First-principles data

Within PET-OMat-S (machine-learned potential), Zr4ZnAlC2 [P-6m2] (remark: without LO-TO splitting) is found to have a highest optical phonon frequency at Γ of 557 cm-1.
Cd3GaC [Pm-3m] was studied in DFT (PBEsol), where its calculated bandgap equals 0.00 eV.
TaNbV2O10 [Pm] ((100) plane strained biaxially by -2.4%) was studied in PET-OMAD-S (machine-learned potential), where its V/N equals 12.6 Å³/atom.
Within PBEsol+D3(BJ), Ca2ZnAs2 [I4/mmm] is found to have a V/N of 25.6 Å³/atom.
Within DFT (PBEsol), LaSO [Cmce] (uniaxial [100] strain of -1.5%) is found to have a first-shell La bond distance (max.) of 2.402 Å and an average lateral strain of 0.393 %.
CoSnH3 [Cmcm] (4 GPa) was studied in r²SCAN+rVV10, where its V/N equals 9.4 Å³/atom.
A 2D form of VCl3 (vanadium(III) chloride) (biaxial in-plane strain ε = -1.2%) was studied in DFT-LDA, where its net magnetization equals 0.50 μB/atom.
Hg2BiCl [R3m] was studied in PET-MAD-S 1.6 (machine-learned potential), where its heat of formation equals -0.17 eV per atom.
Within MACE-MPA-0 (machine-learned potential), AgInOSe [P3m1] (remark: without LO-TO splitting) is found to have a highest optical phonon frequency at Γ of 300 cm-1.
Na2Zn2SiSe [P4mm] was studied in DFT (PBEsol), where its cell length a equals 4.160 Å, its c equals 7.066 Å, its calculated density equals 3.853 g/cm^3, its nearest-neighbor distance averaged over all atoms equals 2.671 Å, its d_min(Se–first shell) equals 2.774 Å and its first-shell Se bond distance (max.) equals 3.044 Å.
AlB3Sb4 [P-43m] (+6.75% shear strain between [001] and [110]) was studied in RPBE+D3(BJ) (remark: doubtful: it includes the strain energy of another functional's geometry), where its energy relative to the unstrained structure equals 16.35 meV per atom.
Within hybrid DFT (HSE06), La2NiS4 [I4/mmm] (uniaxial [001] strain of -3%) is found to have a net magnetization of 0.10 μB/atom.
Ni5AuSn2 [Amm2] (uniaxial [010] strain of -1.5%) was studied in DFT (PBEsol), where its cell length a equals 4.327 Å, its lattice constant b equals 5.399 Å, its c equals 9.164 Å, its calculated density equals 11.29 g/cm^3, its nearest-neighbor distance averaged over all atoms equals 2.572 Å and its d_min(Ni–first shell) equals 2.560 Å.
Measurements on PdSi (Pnma) find a volume of 14.65 Å³/atom (diffraction). MnP-type palladium monosilicide was studied in PET-OMat-S (machine-learned potential), where its V/N equals 15.1 Å³/atom.
Within DFT (PBE), Pd2Ag7Cu3Sn4 [Pm] (uniaxial ε_[001] = -3.6%, ε⊥ = 0) is found to have an average DOS within approximately ±0.4 eV of the Fermi level of 0.307 states/eV per atom.
Within DFT (r2SCAN), In2ScAlN4 [Cm] is found to have a d_min(Sc–first shell) of 2.051 Å and a first-shell Sc bond distance (max.) of 2.161 Å.
Within DFT (PBE), Hf2TiMoSi2 [P21/m] (-1.2% biaxial strain in the (010) plane) is found to have a first-shell Hf bond distance (max.) of 3.115 Å and a (010) out-of-plane strain of 1.343 %.
In the lab, Ti (P63/mmc) shows a volume of 17.64 Å³/atom (diffraction). Ti [Fm-3m] was studied in DFT-LDA, where its V/N equals 16.1 Å³/atom.
Within DFT-LDA, WReTe4 [P-6m2] (remark: doubtful: it includes the strain energy of another functional's geometry) is found to have a heat of formation of 0.13 eV per atom.
Within DFT (PBE), a 2D form of CdCl2 (cadmium chloride) is found to have a calculated bandgap of 4.11 eV.
Within DFT (PBE), VNiSi [F-43m] (remark: doubtful: it includes the strain energy of another functional's geometry) is found to have a heat of formation of -0.32 eV per atom.
Ruddlesden–Popper Sr2FeO3F (ferromagnetic order) was studied in DFT (r2SCAN) (remark: doubtful: it includes the strain energy of another functional's geometry), where its heat of formation equals -2.86 eV per atom.
BaAg2SnS4 [I222] (+1% biaxial strain in the (001) plane) was studied in DFT (PBEsol) (remark: doubtful: the gap is so narrow that the bands may be inverted), where its mh* (harmonic average over directions) equals 0.394 m₀.
Sr2HfTiO6 [Amm2] (+1.2% [001]/[100] shear strain) was studied in DFT-LDA (remark: doubtful), where its mh* (harmonic average over directions) equals 1.323 m₀.
Within MACE-MPA-0+D3(BJ) (machine-learned potential), Li2HfTeO6 [R3] is found to have a V/N of 10.8 Å³/atom.
Within DFT (PBE), PbCdS2 [P3m1] (at 4.5 GPa) is found to have a V/N of 27.9 Å³/atom.
PbZnO2 [P4mm] was studied in DFT-LDA (remark: doubtful), where its mh* (harmonic average over directions) equals 0.841 m₀.
Within MACE-MPA-0 (machine-learned potential), InGaS3 [R32] is found to have a bulk modulus B of 80 GPa.
In experiments on EuS (Fm-3m), the saturation moment per atom is 3.44 μB (NaCl type, 0 K). EuS [Fm-3m] was studied in DFT (PBE), where its net magnetization equals 3.50 μB/atom.
Within DFT (r2SCAN), GeSiO4 [F-43m] (remark: doubtful) is found to have a mh* (harmonic average over directions) of 1.738 m₀.
Within DFT (PBE), a sheet of CoIrCl6 (+2.25% biaxial strain in its plane) is found to have an ionization energy of 6.37 eV.
Within DFT (PBEsol), wurtzite lithium bromide [P6_3mc] (uniaxial [1-100] strain of -1.5%) is found to have an average lateral strain of 0.564 %.